Simulation summary

marcasite-type rhodium dinitride, uniaxial strain ∥ [010]: +0.8% by r2SCAN → unit-cell parameter a 4.010 Å, b-axis length 4.907 Å, c-axis length 2.821 Å, crystal density 7.835 g/cm^3, average nearest-neighbor distance 1.566 Å, minimum first-shell distance around N 1.304 Å [experiment: RhN2 (Pnnm): a = 3.982, b = 4.858, c = 2.834 Å (on the paper's own axes)]
Co2NiCu in P21/m, +3% uniaxial strain along [100] by PBEsol → unit-cell parameter a 4.419 Å, b-axis length 2.429 Å, c-axis length 8.110 Å, crystal density 9.277 g/cm^3, average nearest-neighbor distance 2.426 Å, minimum first-shell distance around Co 2.423 Å
Ba3Mn2FeO9 in #156, biaxially strained by +0.75% in the (0001) plane by r2SCAN → unit-cell parameter a 5.605 Å, c-axis length 6.822 Å, crystal density 6.456 g/cm^3, average nearest-neighbor distance 2.053 Å, minimum first-shell distance around Fe 1.901 Å, longest Fe–neighbour distance in the first coordination sphere 2.145 Å
Sc2MnNi3 in #65, uniaxial strain ∥ [001]: +0.8% by PBEsol → unit-cell parameter a 4.133 Å, b-axis length 12.61 Å, c-axis length 3.213 Å, crystal density 6.364 g/cm^3, average nearest-neighbor distance 2.561 Å, minimum first-shell distance around Ni 2.521 Å
Mn4FePtNi4 in P4mm, -0.8% biaxial strain in the (001) plane by PBEsol → unit-cell parameter a 2.870 Å, c-axis length 14.62 Å, crystal density 9.728 g/cm^3, average nearest-neighbor distance 2.476 Å, minimum first-shell distance around Pt 2.559 Å, longest Pt–neighbour distance in the first coordination sphere 3.065 Å
Ga5PAs2Sb2 in #119 by r2SCAN → unit-cell parameter a 4.113 Å, c-axis length 29.05 Å, crystal density 5.223 g/cm^3, average nearest-neighbor distance 2.490 Å
CdHg3MgSe5 in #44 by HSE06 → unit-cell parameter a 4.341 Å, b-axis length 4.341 Å, c-axis length 30.51 Å, crystal density 6.548 g/cm^3, average nearest-neighbor distance 2.642 Å
Au5Cu3 in #107, P = 4 GPa by r2SCAN → unit-cell parameter a 3.982 Å, c-axis length 15.13 Å, crystal density 16.27 g/cm^3, average nearest-neighbor distance 2.653 Å, minimum first-shell distance around Cu 2.573 Å, longest Cu–neighbour distance in the first coordination sphere 2.816 Å
LaZn3Al in #107, P = 4 GPa by r2SCAN → unit-cell parameter a 4.276 Å, c-axis length 10.28 Å, crystal density 6.394 g/cm^3, average nearest-neighbor distance 2.645 Å, minimum first-shell distance around Al 2.472 Å, longest Al–neighbour distance in the first coordination sphere 2.532 Å
ScAgZn2 in #225 by PBEsol → unit-cell parameter a 6.352 Å, crystal density 7.349 g/cm^3, average nearest-neighbor distance 2.751 Å
In2AlN3 in #8 by PBEsol → unit-cell parameter a 12.51 Å, b-axis length 3.377 Å, c-axis length 8.066 Å, crystal density 6.037 g/cm^3, average nearest-neighbor distance 1.996 Å, angle β between the conventional lattice vectors a and c 105.3 deg
Nb2Mn3Co in #166 by r2SCAN → unit-cell parameter a 4.672 Å, c-axis length 12.15 Å, crystal density 8.881 g/cm^3, average nearest-neighbor distance 2.491 Å
MnSn2 in I4/mcm, +2.4% uniaxial strain along [001] by PBEsol → unit-cell parameter a 6.474 Å, c-axis length 5.446 Å, crystal density 8.508 g/cm^3, average nearest-neighbor distance 2.757 Å, minimum first-shell distance around Sn 2.774 Å, longest Sn–neighbour distance in the first coordination sphere 3.463 Å [experiment: unstrained MnSn2 (CuAl2 type (C16), I4/mcm): a = 6.65, c = 5.43 Å]
Ta3Nb4 in I4/mmm by PBEsol → unit-cell parameter a 3.277 Å, c-axis length 22.93 Å, crystal density 12.33 g/cm^3, average nearest-neighbor distance 2.834 Å
t-hafnium(IV) oxide, uniaxial strain ∥ [110]: -1.6% by HSE06 → unit-cell parameter a 3.534 Å, c-axis length 5.166 Å, crystal density 10.83 g/cm^3, average nearest-neighbor distance 2.046 Å, minimum first-shell distance around O 2.046 Å, longest O–neighbour distance in the first coordination sphere 2.583 Å [experiment: unstrained HfO2 (phase not stated): density = 10.108 g/cm³ (X-ray diffraction)]
LiYbAg2Sb2 in #164 by r2SCAN → unit-cell parameter a 4.590 Å, c-axis length 7.302 Å, crystal density 7.970 g/cm^3, average nearest-neighbor distance 2.867 Å, minimum first-shell distance around Li 2.840 Å, longest Li–neighbour distance in the first coordination sphere 2.840 Å
Fe2IrCo2NiGa2 in #115 by PBEsol → unit-cell parameter a 3.821 Å, c-axis length 6.499 Å, crystal density 10.85 g/cm^3, average nearest-neighbor distance 2.484 Å
C6H4Br2O2S in Pc, -1% biaxial strain in the (001) plane by r²SCAN+D3(BJ) → unit-cell parameter a 3.926 Å, b-axis length 11.02 Å, c-axis length 9.746 Å, crystal density 2.498 g/cm^3, average nearest-neighbor distance 1.342 Å, minimum first-shell distance around S 1.724 Å
Cu3BiS4 in #121 by r2SCAN → unit-cell parameter a 5.469 Å, c-axis length 10.81 Å, crystal density 5.424 g/cm^3, average nearest-neighbor distance 2.321 Å
Cs4Mg2Cd2Sb3As in Fmm2, at 1.5 GPa by HSE06 → unit-cell parameter a 9.557 Å, b-axis length 9.586 Å, c-axis length 17.48 Å, crystal density 5.164 g/cm^3, average nearest-neighbor distance 3.116 Å
ordered Cd0.5Hg0.5S in #33, biaxially strained by -0.75% in the (001) plane by HSE06 → unit-cell parameter a 7.186 Å, b-axis length 8.291 Å, c-axis length 6.853 Å, crystal density 6.135 g/cm^3, average nearest-neighbor distance 2.543 Å, minimum first-shell distance around Hg 2.556 Å
ZrTaAu8 in #65 by r2SCAN → unit-cell parameter a 4.278 Å, b-axis length 19.67 Å, c-axis length 4.264 Å, crystal density 17.11 g/cm^3, average nearest-neighbor distance 2.884 Å
HfSnS2Te2 in #164, biaxially strained by +1% in the (0001) plane by r²SCAN+D3(BJ) → unit-cell parameter a 3.836 Å, c-axis length 12.55 Å, crystal density 6.398 g/cm^3, average nearest-neighbor distance 2.740 Å, minimum first-shell distance around Te 2.856 Å, longest Te–neighbour distance in the first coordination sphere 2.856 Å
Nb11Ta in #65, P = 6 GPa by r2SCAN (remark: doubtful: the k-mesh, or the interpolation on it, may be too coarse) → unit-cell parameter a 4.644 Å, b-axis length 13.80 Å, minimum first-shell distance around Nb 2.807 Å, longest Nb–neighbour distance in the first coordination sphere 2.845 Å
GeAs2Te4 in #166, biaxially strained by +1% in the (0001) plane by r²SCAN+rVV10 → unit-cell parameter a 4.130 Å, c-axis length 39.85 Å, crystal density 6.202 g/cm^3, average nearest-neighbor distance 2.887 Å, minimum first-shell distance around Te 2.843 Å, longest Te–neighbour distance in the first coordination sphere 3.011 Å [experiment: unstrained GeAs2Te4 (trigonal, R-3m): a = 4.083, c = 40.38 Å, density = 6.26 g/cm³ (X-ray density)]
TiPdGe in #62, P = 20 GPa by r2SCAN → unit-cell parameter a 6.142 Å, b-axis length 3.732 Å, c-axis length 7.360 Å, crystal density 8.935 g/cm^3, average nearest-neighbor distance 2.445 Å, minimum first-shell distance around Ge 2.386 Å [experiment: TiPdGe (Pnma): a = 6.371, b = 3.857, c = 7.537 Å (X-ray diffraction, on the paper's own axes)]
ordered In0.8Al0.2N in #8 by r2SCAN → unit-cell parameter a 11.43 Å, b-axis length 3.431 Å, c-axis length 8.456 Å, crystal density 6.399 g/cm^3, average nearest-neighbor distance 2.053 Å, angle β between the conventional lattice vectors a and c 119.4 deg
TiNbAl6 in #67, P = 8 GPa by r2SCAN → unit-cell parameter a 5.310 Å, b-axis length 8.406 Å, c-axis length 10.62 Å, crystal density 4.241 g/cm^3, average nearest-neighbor distance 2.643 Å
HfZrTaNbSn2 in #5 by r2SCAN → unit-cell parameter a 5.731 Å, b-axis length 15.35 Å, c-axis length 4.037 Å, crystal density 10.28 g/cm^3, average nearest-neighbor distance 2.893 Å
VFe2Ni3 in #123 by PBEsol → unit-cell parameter a 2.473 Å, c-axis length 10.75 Å, crystal density 8.557 g/cm^3, average nearest-neighbor distance 2.473 Å, minimum first-shell distance around Ni 2.473 Å, longest Ni–neighbour distance in the first coordination sphere 2.542 Å
coesite (silicon(IV) oxide) in #15 by HSE06 → unit-cell parameter a 7.192 Å, b-axis length 12.43 Å, c-axis length 7.178 Å, crystal density 2.870 g/cm^3, average nearest-neighbor distance 1.611 Å, angle β between the conventional lattice vectors a and c 119.9 deg [experiment: a = 7.143, c = 12.36 Å (coesite, 296 K, monoclinic setting with gamma = 120 deg, X-ray diffraction, on the paper's own axes), density = 2270 kg/m³ (α tridymite)]
carbon bisulfide in #136 by r²SCAN+rVV10 → unit-cell parameter a 5.229 Å, c-axis length 5.780 Å, crystal density 1.600 g/cm^3, average nearest-neighbor distance 1.552 Å, minimum first-shell distance around C 1.552 Å, longest C–neighbour distance in the first coordination sphere 1.552 Å [experiment: CS2 (Cmce): density = 1.554 g/cm³]